Computed values

CsBe4As3 (P4/mmm) by DFT (PBEsol) => lattice parameter along the a axis 3.781 angstrom, cell parameter along the c axis 10.25 angstrom, ρ_calc 4.462 g/cm³, ⟨d_NN⟩ 2.442 angstrom
1T-VSe2, pressurized to 1 GPa by rVV10 => lattice parameter along the a axis 3.398 angstrom, cell parameter along the c axis 6.087 angstrom, ρ_calc 5.699 g/cm³, ⟨d_NN⟩ 2.512 angstrom, min. V–1NN distance 2.512 angstrom, distance from vanadium to the furthest atom in its first coordination sphere 2.512 angstrom; vs measured: VSe2 (1T polytype, P-3m1) at ambient pressure: a = 3.358, c = 6.101 Å (300 K, powder X-ray diffraction)